monoclinic thallium cadmium telluride Tl5Cd2Te5 (space group C2/m) by r2SCAN+rVV10 → density 7.69 g/cm³, energy above competing phases 44 meV/atom, cohesive energy 2.60 eV/atom, states at Fermi level 0.22 per eV per atom
V2Cu (space group Immm) by r2SCAN → volume 13.2 Å³ per atom
Zn3BeO4 (space group I-42m) by r2SCAN → shear modulus 61 GPa, Young's modulus 164 GPa
orthorhombic Ca-Rh-Cu compound CaRhCu (space group Imma) by r2SCAN → volume 16.9 Å³ per atom
hexagonal La-Mg-Cu compound LaMg4Cu (0001) surface (space group P-62m) by r2SCAN → surface energy 0.93 J/m²
monoclinic bismuth diselenide (BiSe2) (space group C2/m) by r2SCAN+D4 → bulk modulus 29 GPa
orthorhombic cadmium beryllium sulfide CdBeS2 (space group Pna2_1) by r2SCAN → density 4.03 g/cm³, energy above competing phases 31 meV/atom, cohesive energy 3.68 eV/atom
In2CTe (space group I-42d) by r2SCAN → energy of formation 0.20 eV per atom
BaCr2O7 (space group C2/c) by r2SCAN+U → bulk modulus 29 GPa
orthorhombic hafnium beryllium nitride Hf3BeN (space group Cmcm) by r2SCAN → net moment 0.00 μB per atom
monoclinic magnesium manganese titanium oxide Mg4MnTiO8 (space group P2/m) by r2SCAN+U → largest atomic moment 2.55 μB, magnetisation 0.00 T, lead of parallel spins over the best other order -6 meV per magnetic atom
monoclinic copper magnesium indium telluride CuMgInTe3 (space group Cm) by r2SCAN → bulk modulus 44 GPa
hexagonal gadolinium cadmium aluminum sulfide Gd3CdAlS7 (space group P6_3), temperature: 300 by Boltzmann equation in the hybrid HSE06 (remark: without scattering by spins) → mean lattice thermal conductivity at 300 K by the Boltzmann equation in HSE06 1.41 W/(m K), lattice thermal conductivity in its worst direction at 300 K by the Boltzmann equation in HSE06 1.22 W/(m K), ratio of the best direction's lattice thermal conductivity to the worst's at 300 K by the Boltzmann equation in HSE06 1.47
LiSn4Se5 (space group I4/m) by r2SCAN → net moment 0.00 μB per atom
triclinic bismuth oxide Bi4O7 (space group P-1) by r2SCAN → density 9.15 g/cm³, energy above competing phases -13 meV/atom, cohesive energy 3.83 eV/atom
C49 hafnium disilicide by PBEsol → volume 15.9 Å³ per atom [measured: volume 16.23 Å³/atom (diffraction)]
Ti2Sn3O10 (space group Cmm2) by r2SCAN → volume 11.4 Å³ per atom
tetragonal magnesium mercury telluride MgHgTe2 (space group I-42d), temperature: 300 by PBEsol → lattice thermal conductivity in its best direction at 300 K by the Boltzmann equation in PBEsol 0.92 W/(m K), mean lattice thermal conductivity with one isotope of each element at 300 K by the Boltzmann equation in PBEsol 0.90 W/(m K), share of the heat-carrying phonons' scattering that is by four-phonon collisions at 300 K by the Boltzmann equation in PBEsol 31.5 %, free path beyond which half of the heat is carried at 300 K by the Boltzmann equation in PBEsol 58.7 nm, lattice thermal conductivity along a at 300 K by the Boltzmann equation in PBEsol 0.88 W/(m K), lattice thermal conductivity along b at 300 K by the Boltzmann equation in PBEsol 0.88 W/(m K)
monoclinic Cu3PSe3S (space group Cm) by ensemble Monte Carlo (on r2SCAN's valleys corrected by HSE06) → drift velocity of electrons at 100 kV/cm 0.55 10⁷ cm/s
orthorhombic Sc-Mo compound Sc2Mo (space group Cmcm) by r2SCAN → bulk modulus 72 GPa
cubic Fe-Rh compound Fe7Rh (310) surface (space group Im-3m) by r2SCAN → surface energy 2.49 J/m²
LaY2Pd (space group Pnma) by r2SCAN → calculated band gap 0.00 eV
ScSbSe3 (space group Pnma) by HSE06+D3 → energy of formation -1.13 eV per atom
CuMnGaSe3 (space group Cm) by r2SCAN → net moment 0.00 μB per atom
monoclinic La-Ir compound La7Ir5 (space group C2/m) by r2SCAN → calculated band gap 0.00 eV
tetragonal Cu2MgGeTe4 (space group I-4) by HSE06 → calculated least direct gap 0.80 eV
Ba11Cd8Bi14 (space group C2/m), (401) surface by r2SCAN → surface energy 0.47 J/m²
tetragonal Sr-Ag-Bi compound SrAg2Bi2 (space group P4/nmm) by PBEsol → density 8.73 g/cm³, energy above competing phases 36 meV/atom, states at Fermi level 0.28 per eV per atom
tetragonal strontium pernitride (SrN2) (space group I4/mmm) by LDA → density 4.52 g/cm³, energy above competing phases 15 meV/atom, states at Fermi level 0.47 per eV per atom
orthorhombic lead titanium oxide Pb7Ti3O20 (space group Cmmm) by r2SCAN → net moment 0.00 μB per atom
hexagonal Sc-Mg-In compound Sc5MgIn3 (10-11) surface (space group P6_3/mcm) by r2SCAN (remark: perhaps lowered by a distortion) → surface energy 1.31 J/m²
orthorhombic Au-Al compound AuAl (space group Pnma) by r2SCAN → shear modulus 28 GPa, Young's modulus 78 GPa